Computed values

β-gallium(III) selenide (space group Cc) by r2SCAN -> E_form -0.7 eV/atom [experimental value: Ga2Se3 (phase not stated): formation enthalpy = -406 kJ/mol]
tetragonal Ag2CuSbS4 (space group I-4) by r2SCAN -> cell volume per atom 22 A^3/atom
BaPdS2 (space group Cmcm) by r2SCANh -> cell volume per atom 26 A^3/atom
orthorhombic ScHBr2 (space group Immm) by r2SCAN -> magnetization M 0.0 μ_B/atom
magnesite (magnesium carbonate) by AFQMC on the volume (with the RPA's size correction) -> bulk modulus from auxiliary-field quantum Monte Carlo 116.3 GPa, V0 (AFQMC) 9.29 A^3/atom, ΔV/V (AFQMC − DFT) 0.1 % [experimental value: bulk modulus = 117 GPa (magnesite, single crystal, high-pressure single-crystal XRD), volume = 9.32 Å³/atom (diffraction)]
rhombohedral ordered Ba0.2Sr0.8O (space group R-3m) by r2SCAN+rVV10 -> bulk elastic modulus 92 GPa
orthorhombic chromium dioxide (space group Pnma) by r2SCAN -> magnetization M 0.7 μ_B/atom [experimental value: CrO2 (P42/mnm): saturation moment per atom = 0.677 μB (extrapolated to 0 K)]
monoclinic LiBa2ZnFeN3 (space group Cc) by r2SCAN -> magnetization M 0.0 μ_B/atom
zincblende magnesium selenide by r2SCAN+rVV10 -> shear modulus 17 GPa, E-modulus 46 GPa
monoclinic MgTeO4(1 0 -1) slab (space group P2/c) by r2SCAN -> surface energy σ 1.1 J/m^2
SrWN3 (space group C2/m) by r2SCAN, harmonic -> lowest Γ-point optical phonon frequency (r2SCAN, negative if imaginary) 77 cm-1, maximum Γ-point phonon frequency ω_max (r²SCAN, no non-analytic term correction) 1231 cm-1, r2SCAN frequency of the softest cell-doubling mode (imaginary shown as negative) -92 cm-1, r²SCAN minimum phonon frequency (negative if imaginary, otherwise set to 0) -92 cm-1, highest phonon frequency calculated with r2SCAN 1263 cm-1
triclinic C11H15BF2 (space group P-1) by HSE06+D3 -> magnetization M 0.0 μ_B/atom